{"compound": "PrSbTe", "space_group": "P4/nmm", "method": "WC", "remark": "doubtful", "N(E) within ~0.2 eV of E_F [states/eV per atom]": 4.420}
{"compound": "Cr2Te3", "space_group": "R-3", "method": "DFT-LDA", "remark": "doubtful", "N(E) within ~0.2 eV of E_F [states/eV per atom]": 0.449, "degree of spin polarisation around E_F [%]": 19.79}
{"compound": "Ge3Si5Sn2", "space_group": "R3m", "system": "ε_biax = -0.75% in the (0001) plane", "method": "WC", "N(E) within ~0.2 eV of E_F [states/eV per atom]": 0.079}
{"compound": "GaAlNAs", "space_group": "R3m", "method": "DFT (PBEsol)", "N(E) within ~0.2 eV of E_F [states/eV per atom]": 0.139}
{"compound": "Au2InLi4Sn", "space_group": "R3m", "method": "DFT (PBE)", "N(E) within ~0.2 eV of E_F [states/eV per atom]": 0.281}
{"compound": "SiSn", "space_group": "I-4m2", "method": "WC", "N(E) within ~0.2 eV of E_F [states/eV per atom]": 0.408, "mean Fermi speed [10⁵ m/s]": 12.52}
{"compound": "HfO4Ta", "space_group": "P-4m2", "method": "revPBE", "N(E) within ~0.2 eV of E_F [states/eV per atom]": 0.693}
{"compound": "BCo2", "space_group": "I4/mcm", "method": "DFT (PBE)", "N(E) within ~0.2 eV of E_F [states/eV per atom]": 1.037, "degree of spin polarisation around E_F [%]": -48.50, "maximum local spin moment [Bohr magnetons]": 0.881, "measured": "ordered moment = 0.76 μB (tetragonal I4/mcm, for Co, magnetization)"}
{"compound": "O3TiZn", "space_group": "Pm-3m", "system": "external pressure of 8 GPa", "method": "r2SCAN meta-GGA", "remark": "doubtful", "N(E) within ~0.2 eV of E_F [states/eV per atom]": 0.025}
{"compound": "NiPbTe4Tl2", "space_group": "I-42m", "method": "revPBE", "N(E) within ~0.2 eV of E_F [states/eV per atom]": 0.693}
{"compound": "In4Sb3As", "space_group": "P3m1", "system": "on the lattice of Ga4Sb3As", "method": "DFT (PBEsol)", "N(E) within ~0.2 eV of E_F [states/eV per atom]": 0.031}
{"compound": "CsCl-type FeV", "method": "WC", "N(E) within ~0.2 eV of E_F [states/eV per atom]": 1.366, "mean Fermi speed [10⁵ m/s]": 2.759, "degree of spin polarisation around E_F [%]": 60.32, "maximum local spin moment [Bohr magnetons]": 0.783, "measured": "ordered moment = 0.91 μB (for Fe, ordered alloy, average Fe moment)"}
{"compound": "hcp Fe", "space_group": "P63/mmc", "system": "ε_biax = +1.5% in the (0001) plane", "method": "optB88-vdW", "N(E) within ~0.2 eV of E_F [states/eV per atom]": 1.268, "mean Fermi speed [10⁵ m/s]": 3.581, "strain energy E_s [meV per atom]": 9.951, "⟨σ_∥⟩ (tension positive) [GPa]": 8.258}
{"compound": "NbS2Se2Ti", "space_group": "P-6m2", "system": "external pressure of 1.5 GPa", "method": "WC", "N(E) within ~0.2 eV of E_F [states/eV per atom]": 0.532}
{"compound": "C2Cr3Fe3Ni2", "space_group": "P-4m2", "system": "-0.8% uniaxial strain parallel to [110]", "method": "DFT (PBEsol)", "remark": "doubtful", "N(E) within ~0.2 eV of E_F [states/eV per atom]": 1.056, "degree of spin polarisation around E_F [%]": -19.39, "maximum local spin moment [Bohr magnetons]": 1.645, "strain energy E_s [meV per atom]": 0.632, "longitudinal stress in uniaxial tension (+) or compression (−) [GPa]": -2.281}
{"compound": "Nb3Pb2Ta3", "space_group": "R32", "system": "ε_biax = +2.4% in the (0001) plane", "method": "WC", "N(E) within ~0.2 eV of E_F [states/eV per atom]": 0.955}
{"compound": "AsBrCu2", "space_group": "P3m1", "system": "+3% uniaxial strain parallel to [11-20]", "method": "DFT (PBEsol)", "N(E) within ~0.2 eV of E_F [states/eV per atom]": 0.343, "mean Fermi speed [10⁵ m/s]": 5.197, "strain energy E_s [meV per atom]": 0.982, "longitudinal stress in uniaxial tension (+) or compression (−) [GPa]": 0.553}
{"compound": "CdFHgP", "space_group": "P-6m2", "method": "revPBE+D3(BJ)", "N(E) within ~0.2 eV of E_F [states/eV per atom]": 0.130}
{"compound": "PtS4V", "space_group": "P2/m", "method": "LDA (VWN)", "N(E) within ~0.2 eV of E_F [states/eV per atom]": 0.429, "degree of spin polarisation around E_F [%]": 75.87, "maximum local spin moment [Bohr magnetons]": 1.001}
{"compound": "Ga3Sb2PAs4", "space_group": "R3m", "system": "on the lattice of Ga3Al2PAs4", "method": "DFT (PBE)", "N(E) within ~0.2 eV of E_F [states/eV per atom]": 0.449}
{"compound": "D019 Al3La", "method": "r2SCAN meta-GGA", "N(E) within ~0.2 eV of E_F [states/eV per atom]": 0.289}
{"compound": "HfN2Zr", "space_group": "P4/mmm", "method": "DFT (PBE)", "N(E) within ~0.2 eV of E_F [states/eV per atom]": 0.311, "mean Fermi speed [10⁵ m/s]": 10.13}
{"compound": "BaFe2HfO6", "space_group": "P4/mmm", "method": "BLYP", "N(E) within ~0.2 eV of E_F [states/eV per atom]": 0.650, "degree of spin polarisation around E_F [%]": -68.05, "maximum local spin moment [Bohr magnetons]": 2.314}
{"compound": "IrPt7", "space_group": "Cmmm", "system": "ε_biax = -1.5% in the (001) plane", "method": "RPBE", "N(E) within ~0.2 eV of E_F [states/eV per atom]": 1.614}